| compound | space group | case | functional | result | experimental value |
|---|---|---|---|---|---|
| Bi2TaVO8 | I-4m2 | 1 + 1 superlattice | DD-RSH-CAM | computed band gap 5.0 eV | - |
| manganese disulfide | P63/mmc | - | rev-vdW-DF2 | V/N 16 A^3/atom | MnS2 (Pa-3): volume = 18.76 Å³/atom (diffraction) |